[r2SCAN shifted to the HSE06 gap with spin–orbit coupling] monoclinic Pb3Se2Br2 [C2/m]: refractive index in the long-wavelength limit = 3.12, ε_inf = 9.75, 589 nm refractive index = 3.86, birefringence in the long-wavelength limit = 0.544, birefringence at 589 nm = 0.981, direct absorption edge (α = 1 μm⁻¹) = 1.21 eV
[r2SCAN+U+rVV10 shifted to the HSE06 gap] triclinic CrSO4·5H2O [P-1]: refractive index in the long-wavelength limit = 1.53, ε_inf = 2.35, 589 nm refractive index = 1.54, birefringence in the long-wavelength limit = 0.017, birefringence at 589 nm = 0.017, reciprocal dispersive power = 79
[r2SCAN shifted to the HSE06 gap with spin–orbit coupling] monoclinic CuInZrTe3 [P21/m]: refractive index in the long-wavelength limit = 4.41, ε_inf = 19.4, 589 nm refractive index = 4.21, birefringence in the long-wavelength limit = 0.897, birefringence at 589 nm = 0.300, direct absorption edge (α = 1 μm⁻¹) = 0.41 eV
[r2SCAN+rVV10 shifted to the HSE06 gap] tetragonal Sr3Cu2O4Br2 [I4/mmm]: refractive index in the long-wavelength limit = 2.14, ε_inf = 4.56, 589 nm refractive index = 2.29, birefringence in the long-wavelength limit = 0.371, birefringence at 589 nm = 0.538, direct absorption edge (α = 1 μm⁻¹) = 3.34 eV
[r2SCAN+U shifted to the HSE06 gap] triclinic La2CoO5 [P1]: refractive index in the long-wavelength limit = 2.36, ε_inf = 5.57, 589 nm refractive index = 2.51, birefringence in the long-wavelength limit = 0.362, birefringence at 589 nm = 0.204, direct absorption edge (α = 1 μm⁻¹) = 1.73 eV
[r2SCAN shifted to the HSE06 gap] orthorhombic Tl2Cu2SnS4 [Ibam]: refractive index in the long-wavelength limit = 2.87, ε_inf = 8.24, 589 nm refractive index = 3.52, birefringence in the long-wavelength limit = 0.075, birefringence at 589 nm = 0.491, direct absorption edge (α = 1 μm⁻¹) = 1.68 eV
[r2SCAN+rVV10 shifted to the HSE06 gap] GaSnON [Pca21]: refractive index in the long-wavelength limit = 2.34, ε_inf = 5.45, 589 nm refractive index = 2.49, birefringence in the long-wavelength limit = 0.010, birefringence at 589 nm = 0.005, direct absorption edge (α = 1 μm⁻¹) = 3.27 eV
[r2SCAN shifted to the HSE06 gap] monoclinic Rb3Cu5O4 [P21/c]: refractive index in the long-wavelength limit = 1.93, ε_inf = 3.72, 589 nm refractive index = 2.03, birefringence in the long-wavelength limit = 0.029, birefringence at 589 nm = 0.038, reciprocal dispersive power = 12
[r2SCAN shifted to the HSE06 gap] tetragonal K2LiReO4 [I-4]: refractive index in the long-wavelength limit = 1.89, ε_inf = 3.56, 589 nm refractive index = 1.95, birefringence in the long-wavelength limit = 0.091, birefringence at 589 nm = 0.091, reciprocal dispersive power = 15
[r2SCAN shifted to the HSE06 gap with spin–orbit coupling] trigonal BiGaTeO6 [P-31c]: refractive index in the long-wavelength limit = 2.14, ε_inf = 4.60, 589 nm refractive index = 2.23, birefringence in the long-wavelength limit = 0.019, birefringence at 589 nm = 0.028, reciprocal dispersive power = 17
[r2SCAN+rVV10 shifted to the HSE06 gap] TlNdBr4 [C2/c]: refractive index in the long-wavelength limit = 1.91, ε_inf = 3.66, 589 nm refractive index = 1.97, birefringence in the long-wavelength limit = 0.079, birefringence at 589 nm = 0.092, reciprocal dispersive power = 22
[r2SCAN+U shifted to the HSE06 gap] LiBa4U3O12 [Im-3m]: refractive index in the long-wavelength limit = 1.98, ε_inf = 3.91, 589 nm refractive index = 2.02, reciprocal dispersive power = 37, direct absorption edge (α = 1 μm⁻¹) = 4.66 eV, calculated absorption edge offset above Eg = 0.84 eV
[r2SCAN shifted to the HSE06 gap] Gd2S3-type Sc2O3: refractive index in the long-wavelength limit = 2.16, ε_inf = 4.68, 589 nm refractive index = 2.21, birefringence in the long-wavelength limit = 0.072, birefringence at 589 nm = 0.076, reciprocal dispersive power = 33 [experiment: Sc2O3 (Ia-3): electronic permittivity = 4 (from n squared); Sc2O3 (cubic, Ia-3): refractive index = 1.964]
[r2SCAN shifted to the HSE06 gap] monoclinic AlTaO4 [P21/c]: refractive index in the long-wavelength limit = 2.05, ε_inf = 4.21, 589 nm refractive index = 2.10, birefringence in the long-wavelength limit = 0.154, birefringence at 589 nm = 0.164, reciprocal dispersive power = 32
[r2SCAN+rVV10 shifted to the HSE06 gap] monoclinic Rb3NaTh2S6 [C2/m]: refractive index in the long-wavelength limit = 2.10, ε_inf = 4.40, 589 nm refractive index = 2.19, birefringence in the long-wavelength limit = 0.074, birefringence at 589 nm = 0.093, reciprocal dispersive power = 17
[r2SCAN+rVV10 shifted to the HSE06 gap] triclinic C16H28Mg3N2O24 [P-1]: refractive index in the long-wavelength limit = 1.65, ε_inf = 2.73, 589 nm refractive index = 1.68, birefringence in the long-wavelength limit = 0.283, birefringence at 589 nm = 0.315, reciprocal dispersive power = 29
[r2SCAN shifted to the HSE06 gap] cubic Hg3Se2F2 [I213]: refractive index in the long-wavelength limit = 2.46, ε_inf = 6.07, 589 nm refractive index = 2.65, direct absorption edge (α = 1 μm⁻¹) = 2.86 eV, calculated absorption edge offset above Eg = 0.23 eV, direct absorption edge (α = 10 μm⁻¹) = 3.46 eV
[r2SCAN+U shifted to the HSE06 gap] orthorhombic CrAsO4 [Cmcm]: refractive index in the long-wavelength limit = 1.94, ε_inf = 3.76, 589 nm refractive index = 1.98, birefringence in the long-wavelength limit = 0.075, birefringence at 589 nm = 0.079, reciprocal dispersive power = 37
[r2SCAN+rVV10 shifted to the HSE06 gap] cubic Na3AgBr4 [Pm-3m]: refractive index in the long-wavelength limit = 1.84, ε_inf = 3.38, 589 nm refractive index = 1.89, reciprocal dispersive power = 25, direct absorption edge (α = 1 μm⁻¹) = 4.10 eV, calculated absorption edge offset above Eg = 1.42 eV
[r2SCAN shifted to the HSE06 gap] tetragonal BaPb3Br4F4 [P4mm]: refractive index in the long-wavelength limit = 2.08, ε_inf = 4.32, 589 nm refractive index = 2.15, birefringence in the long-wavelength limit = 0.104, birefringence at 589 nm = 0.120, reciprocal dispersive power = 22
[r2SCAN+U shifted to the HSE06 gap] trigonal NiAs2O6 [P-31m]: refractive index in the long-wavelength limit = 1.94, ε_inf = 3.75, 589 nm refractive index = 1.96, birefringence in the long-wavelength limit = 0.063, birefringence at 589 nm = 0.064, reciprocal dispersive power = 48
[r2SCAN+U shifted to the HSE06 gap] triclinic Li3FeV(PO4)2F2 [P-1]: refractive index in the long-wavelength limit = 1.69, ε_inf = 2.86, 589 nm refractive index = 1.72, birefringence in the long-wavelength limit = 0.114, birefringence at 589 nm = 0.144, direct absorption edge (α = 1 μm⁻¹) = 3.15 eV
[r2SCAN shifted to the HSE06 gap] rhombohedral Rb2NpNb3O12 [R-3m]: refractive index in the long-wavelength limit = 2.11, ε_inf = 4.44, 589 nm refractive index = 2.20, birefringence in the long-wavelength limit = 0.048, birefringence at 589 nm = 0.046, direct absorption edge (α = 1 μm⁻¹) = 3.48 eV
[r2SCAN+rVV10 shifted to the HSE06 gap] Tl2RuBr2Cl4 [C2/m]: refractive index in the long-wavelength limit = 2.34, ε_inf = 5.48, 589 nm refractive index = 2.65, birefringence in the long-wavelength limit = 0.060, birefringence at 589 nm = 0.535, direct absorption edge (α = 1 μm⁻¹) = 1.54 eV
[r2SCAN shifted to the HSE06 gap] rhombohedral Sm6TcO12 [R-3]: refractive index in the long-wavelength limit = 2.19, ε_inf = 4.79, 589 nm refractive index = 2.27, birefringence in the long-wavelength limit = 0.059, birefringence at 589 nm = 0.050, direct absorption edge (α = 1 μm⁻¹) = 1.69 eV
[r2SCAN shifted to the HSE06 gap] triclinic AlVO4 [P-1]: refractive index in the long-wavelength limit = 1.98, ε_inf = 3.92, 589 nm refractive index = 2.04, birefringence in the long-wavelength limit = 0.081, birefringence at 589 nm = 0.088, reciprocal dispersive power = 25
[r2SCAN+U shifted to the HSE06 gap] orthorhombic Mn2SiO4 [Pnma]: refractive index in the long-wavelength limit = 1.78, ε_inf = 3.16, 589 nm refractive index = 1.80, birefringence in the long-wavelength limit = 0.025, birefringence at 589 nm = 0.026, reciprocal dispersive power = 46 [experiment: refractive index = 1.807 (tephroite, natural mineral), size of the birefringence = 0.0423 (at 589 nm, immersion)]
[r2SCAN+rVV10 shifted to the HSE06 gap] orthorhombic La3PSe6 [Cmc21]: refractive index in the long-wavelength limit = 2.63, ε_inf = 6.93, 589 nm refractive index = 2.95, birefringence in the long-wavelength limit = 0.065, birefringence at 589 nm = 0.011, direct absorption edge (α = 1 μm⁻¹) = 2.34 eV
[r2SCAN+rVV10 shifted to the HSE06 gap] monoclinic Ca3BiP [C2/c]: refractive index in the long-wavelength limit = 3.02, ε_inf = 9.10, 589 nm refractive index = 3.84, birefringence in the long-wavelength limit = 0.066, birefringence at 589 nm = 0.060, direct absorption edge (α = 1 μm⁻¹) = 1.50 eV
[r2SCAN+rVV10 shifted to the HSE06 gap] rhombohedral NbHTeS [R3m]: refractive index in the long-wavelength limit = 3.44, ε_inf = 11.8, 589 nm refractive index = 4.06, birefringence in the long-wavelength limit = 0.418, birefringence at 589 nm = 0.609, direct absorption edge (α = 1 μm⁻¹) = 2.20 eV
[r2SCAN shifted to the HSE06 gap] rhombohedral K4CaF6 [R-3c]: refractive index in the long-wavelength limit = 1.40, ε_inf = 1.96, 589 nm refractive index = 1.41, birefringence in the long-wavelength limit = 0.006, birefringence at 589 nm = 0.006, reciprocal dispersive power = 100
[r2SCAN+rVV10 shifted to the HSE06 gap] rhombohedral Sr14Sn3As12 [R3]: refractive index in the long-wavelength limit = 3.09, ε_inf = 9.52, 589 nm refractive index = 3.94, birefringence in the long-wavelength limit = 0.098, birefringence at 589 nm = 0.694, direct absorption edge (α = 1 μm⁻¹) = 1.53 eV